Simulation summary

compound; symmetry; case; functional; result
LiBeVO₄; I4̄; -; PBE0; formation energy -2.6 eV atom⁻¹
CuVO3; Pna21; -; r2SCAN+U; average volume per atom 10 Å³ per atom
FeTiN2; I41/amd; -; DFT (r2SCAN); magnetic moment per atom 0.0 μ_B/atom
Hf₂B₂O₇; Pnma; pH: 7; a Pourbaix diagram (r2SCAN, with tabulated energies of ions and oxides); "energy above the Pourbaix hull at pH = 7 and E = 1.23 V 0.09 eV atom⁻¹; atomic fraction lost to dissolution or gas evolution at pH 7 and 1.23 V (excluding O and H) 50 %; volume of O-bearing solid corrosion products normalized to the volume of material consumed (pH 7, 1.23 V) 0.7"
Hf4TlInPbB2N; R3m; -; DFT (r2SCAN); "density 12.34 g/cc; formation energy with respect to competing phases 67 meV/atom; cohesive energy 5.75 eV atom⁻¹; DOS(EF) 0.27 per eV per atom"
MgPtTe; F-43m; -; HSE06 with spin-orbit coupling; decrease in the HSE06 bandgap on including SOC 0.00 eV
BaSn₃₀MoSe₃₂; P1; -; r2SCAN+rVV10; "density 6.05 g/cc; formation energy with respect to competing phases 43 meV/atom; cohesive energy 3.61 eV atom⁻¹; DOS(EF) 0.00 per eV per atom"
W₅Ge₃; P4/mmm; -; DFT (r2SCAN); magnetic moment per atom 0.0 μ_B/atom